Computed values

Within r2SCAN meta-GGA, orthorhombic RhIrPt (Cmcm, No. 63) is found to have an average volume per atom of 14.4 Å³ per atom.
As measured, TiSe2 (P-3m1) has a volume of 21.60 Å³/atom (diffraction). 1T-titanium diselenide (P3̄m1, No. 164) was studied in r²SCAN+rVV10, where its average volume per atom equals 22.1 Å³ per atom.